First-principles data

rhombohedral La2FePdO6(11-20) slab (R-3), 11.3 Å film by PBEsol (remark: not the ground state) → maximum spin magnetic moment on a single atom 2.943 μ_B
Ca2MnI6, sheet by r²SCAN+rVV10 → maximum spin magnetic moment on a single atom 4.667 μ_B
Al26TeP27 (F-43m) by r²SCAN+D3(BJ)-ATM (remark: doubtful) → maximum spin magnetic moment on a single atom 0.046 μ_B
Y6IrO12 (R-3) by r²SCAN → maximum spin magnetic moment on a single atom 1.407 μ_B
tetragonal Sc5Co4Sn(110) slab (P4/mmm), 4.3 Å film by r²SCAN (remark: doubtful) → maximum spin magnetic moment on a single atom 1.545 μ_B
trigonal BaIrPtO6 (P312) by OFR2 (remark: doubtful: the moment doesn't fit the electron count, so bands are partly filled on this k-mesh) → maximum spin magnetic moment on a single atom 1.200 μ_B
tetragonal FeVO4 (I-4m2) by PBEsol → maximum spin magnetic moment on a single atom 3.512 μ_B [measured: FeVO4 (P-1): ordered moment 4.51 μB (for Fe, the largest of three sites, along the ellipse's major axis, at 2 K, by neutron diffraction)]
RbVBr3 (P63/mmc), (10-10) surface, 19.0 Å film by HSE06 → maximum spin magnetic moment on a single atom 2.675 μ_B